When PbSiGe2 in P-4m2, no. 115 is calculated with AM05, the volume is 26.2 Å3/atom.

As measured, PbZrO3 (Amm2) at ambient pressure has a volume of 14.36 Å³/atom (diffraction). When PbZrO3 in Amm2, no. 38 (at 6 GPa) is calculated with DFT-LDA, the volume is 13.6 Å3/atom.